{"formula": "La2InSi", "sg": "Fm-3m", "xc": "HSE06", "computed band-gap energy [eV]": 0.00}
{"formula": "N6NbTa5", "sg": "P-6", "xc": "r²SCAN", "computed band-gap energy [eV]": 0.00}
{"formula": "Pb2SeTe", "sg": "R-3m", "case": "+3% (0001) biaxial strain, out-of-plane dimension fixed", "xc": "HISS+SOC", "computed band-gap energy [eV]": 0.28, "experiment": "unstrained PbSe0.5Te0.5 (alloy, Fm-3m): band gap 0.3 eV (300 K, optical gap)"}
{"formula": "Cu2Se3Si", "sg": "Imm2", "xc": "HSE06", "remark": "doubtful", "computed band-gap energy [eV]": 0.63}